## MgSc2O4 (Cmce, orthorhombic)
DFT (r2SCAN) results
average volume per atom: 11.4 Å³/atom

## ErIrSi3 (I4mm)
DFT (r2SCAN) results
average volume per atom: 17.0 Å³/atom

## MgIn2GeN4 (I-42m, tetragonal)
BLYP results
average volume per atom: 14.8 Å³/atom

## AgHg2GaTe4 (I-42m, tetragonal), ε_biax = -2.25% in the (001) plane
mBEEF results
average volume per atom: 32.0 Å³/atom

## Na2TlPTe4 (I-42m, tetragonal)
SevenNet-l3i5 (machine-learned potential) results
remark: doubtful: it relaxed to a cell whose proportions differ from the given one's by over 8%
average volume per atom: 34.3 Å³/atom

## Ca2Sr2SiGe (P-4m2, tetragonal), at 1.5 GPa
SevenNet-0 (machine-learned potential) results
average volume per atom: 32.4 Å³/atom

## C10H6Se2 (P-1, triclinic), ε_biax = +2% in the (001) plane
PET-OMat-S+D3(BJ) (machine-learned potential) results
average volume per atom: 12.0 Å³/atom
experimental value: unstrained C10H6Se2 (P-1): volume 12.25 Å³/atom (298 K, diffraction)

## Zn2Ni12CuAg (Cmmm), -2.25% biaxial strain in the (001) plane
PET-OMat-S (machine-learned potential) results
average volume per atom: 11.3 Å³/atom

## Pb2CdSnSe4 (R3m, rhombohedral)
DFT (r2SCAN) results
average volume per atom: 27.2 Å³/atom

## AuAsF4 (Pmn21, orthorhombic)
DFT (PBEsol) results
average volume per atom: 15.4 Å³/atom

## Ag3AuHg2O8 (P-1, triclinic)
SevenNet-0 (machine-learned potential) results
average volume per atom: 13.8 Å³/atom

## elemental nitrogen (C2221, orthorhombic), at 1 GPa
PET-OMAD-S+D3(BJ) (machine-learned potential) results
average volume per atom: 18.0 Å³/atom

## C10H10Br2N2 (P-1, triclinic), at 2 GPa
r2SCAN+D3(BJ) results
average volume per atom: 10.3 Å³/atom

## FeCo3 (I4/mmm)
DFT (PBEsol) results
average volume per atom: 10.6 Å³/atom

## Ga2InP3 (P3m1, trigonal)
GFN1-xTB (tight binding) results
average volume per atom: 23.4 Å³/atom

## Ni6SiGe (P4/mmm, tetragonal), P4/mmm ordered phase, 33% dissimilar pairs
DFT (PBEsol) results
average volume per atom: 10.7 Å³/atom

## ScPt2Ga7 (I4/mmm, tetragonal), ε_biax = -2.4% in the (110) plane
DFT (PBEsol) results
average volume per atom: 16.8 Å³/atom

## WMoRuCu (Pmm2, orthorhombic)
DFT (r2SCAN) results
average volume per atom: 14.2 Å³/atom

## YCo (Cmcm, orthorhombic), uniaxially strained by -1% along [100]
DFT (PBEsol) results
average volume per atom: 19.2 Å³/atom

## C10H8BCl2N2 (P-1, triclinic)
r2SCAN+D3(BJ)-ATM results
average volume per atom: 11.0 Å³/atom
experimental value: volume 11.18 Å³/atom (100 K, diffraction)

## TiSiGe (Fdd2, orthorhombic), uniaxially strained by +3% along [100]
MACE-MPA-0 (machine-learned potential) results
average volume per atom: 15.3 Å³/atom

## C2H6Cl5SeTa (Cmc21, orthorhombic), at 1 GPa
HSE06+D3 results
average volume per atom: 16.5 Å³/atom

## Li2SnO3 (Cmc21)
rigid-ion Morse (force field) results
remark: doubtful: it relaxed to a cell whose proportions differ from the given one's by over 8%
average volume per atom: 11.9 Å³/atom

## CdPbMg2O4 (Pmm2, orthorhombic)
vdW-DF-cx results
average volume per atom: 15.5 Å³/atom